formula	symmetry	system	expt.	method	result
Cd2Zn3Se4Te	Imm2	+3% biaxial strain in the (001) plane	-	PBE	electron effective mass 0.06 m_e
Gd$_3$GeSi	Cmmm	-	-	PBE+U	volume 25.0 Å³/atom
cubic Fe₄DyLu	F4̄3m, no. 216	+2.4% biaxial strain in (001), no Poisson relaxation	-	MACE-MPA-0 (machine-learned potential)	energy relative to the unstrained cell 12.97 meV/atom; mean in-plane stress, positive in tension 5.277 GPa
CHfNZr	P4/mmm	-	-	r²SCAN	density of states within about 0.2 eV of the Fermi level 0.218 states/eV per atom; mean Fermi velocity 9.085 10⁵ m/s; shear modulus (Hill average) 198.9 GPa; Young's modulus (Hill average) 475.9 GPa; elastic constant C11 521.8 GPa; elastic constant C12 151.3 GPa
ordered In$_{0.75}$Ga$_{0.25}$Se$_{0.75}$S$_{0.25}$	P3m1	+1.5% biaxial strain in the (0001) plane	-	HSE06@PBE	theoretical band gap 0.79 eV
Al$_2$NP	R3m	-3% biaxial strain in the (0001) plane	-	LDA	theoretical band gap 0.00 eV
Cu$_2$Hg$_3$Pt$_3$	P4mm	+1% biaxial strain in the (001) plane	-	PBEsol	density of states within about 0.2 eV of the Fermi level 0.346 states/eV per atom; energy relative to the unstrained cell 0.906 meV/atom; mean in-plane stress, positive in tension 1.132 GPa
Ge$_2$NiPd	Pmc2$_1$	-0.75% uniaxial strain along [010]	-	PBEsol	density of states within about 0.2 eV of the Fermi level 0.255 states/eV per atom; energy relative to the unstrained cell 0.407 meV/atom; uniaxial stress, positive in tension -0.899 GPa
ordered AlSb$_{0.75}$As$_{0.25}$	Amm2	+1.6% biaxial strain in the (001) plane	-	PBE+D3	volume 28.5 Å³/atom
ordered Hf$_{0.75}$Zr$_{0.25}$S$_2$	C2/m	+3% uniaxial strain along [001]	-	LDA	theoretical smallest direct gap 0.734 eV
ordered AlP$_{0.25}$As$_{0.5}$Sb$_{0.25}$	Cm	on the lattice of Ga4PAs2Sb	-	HSE06	theoretical band gap 1.57 eV
SnGeO4	Cmmm	-	-	PET-MAD-S 1.6 (machine-learned potential)	lowest optical phonon at the zone centre (negative if imaginary) 136.9 cm⁻¹
ordered ZnTe$_{0.5}$S$_{0.25}$Se$_{0.25}$	C2	C2 order	-	Stillinger-Weber (force field)	volume 24.9 Å³/atom
Sn	Pm-3m	-	Sn (A5, I41/amd): density 7.3 g/cm³ (298 K)	PBEsol	density 7.047 g/cm³; mean distance to the nearest neighbour 3.036 Å; lattice constant a 3.036 Å; mean distance from the Sn site to its 6 nearest neighbours 3.036 Å
RhSi	P2$_1$/c	-	a = 4.588, b = 4.568, c = 5.535 Å (on the paper's own axes); RhSi (cubic, P213): density 8.513 g/cm³	PBE	lattice constant a 4.623 Å; lattice constant b 4.607 Å; lattice constant c 5.636 Å; density 8.003 g/cm³; mean distance to the nearest neighbour 2.426 Å; β of the conventional cell 115.1 °
GeSb$_2$Se$_2$Te$_2$	R-3m	-3% biaxial strain in the (0001) plane	-	PET-OMat-S (machine-learned potential)	energy relative to the unstrained cell 12.27 meV/atom; mean in-plane stress, positive in tension -1.947 GPa